Computed values

[DD-RSH-CAM with spin-orbit coupling] Sr₃CaHf₄O₁₂ [Pm]: calculated band gap = 7.27 eV
[HSE06] cotunnite-type calcium fluoride: calculated band gap = 10.02 eV [experiment: CaF2 (Fm-3m): band gap 11.92 eV]
[HSE06] HgZnSeS [R3m]: calculated band gap = 1.23 eV
[rev-vdW-DF2] zirconium silicon telluride [P4/nmm]: calculated band gap = 0.00 eV
[r2SCAN+rVV10] Ag16Cd7PdGe8Te8Se24 [Cm]: calculated band gap = 0.00 eV
[an optimally tuned hybrid with spin-orbit coupling] Zn3In2S6 [P3m1]: calculated band gap = 1.08 eV [experiment: band gap 2.8 eV (optical absorption)]
[r2SCAN+D4] HfTeSe [P2₁/m] (remark: without spin-orbit coupling): calculated band gap = 0.11 eV
[HSE06] PbTi₃O₇ [P2₁/m]: calculated band gap = 3.29 eV
[HSE06] Cu₂B₂Se₃S [C2]: calculated band gap = 2.36 eV
[r²SCAN] Li₂SrGeS₄ [I-42m]: calculated band gap = 2.56 eV [experiment: band gap 3.75 eV (powder, optical absorption edge)]
[HSE06] TlHgSe [C2/m]: calculated band gap = 0.87 eV
[HSEsol] MgGeP2 [I-42d]: calculated band gap = 1.95 eV [experiment: MgGeP2 (sphalerite, F-43m): band gap 2.0 eV]
[OFR2] Fe₅GaAl₂ [I4/mmm]: calculated band gap = 0.00 eV
[HSE06] scheelite-type strontium chromate: calculated band gap = 3.85 eV [experiment: SrCrO4 (P21/c): band gap 2.44 eV]
[GW (G0W0@r2SCAN)] SrCaMgSi2O7 [P21], start: r²SCAN: calculated band gap = 7.72 eV
[HSE06] Sr₃Bi₂Se₆ [Cmcm]: calculated band gap = 2.16 eV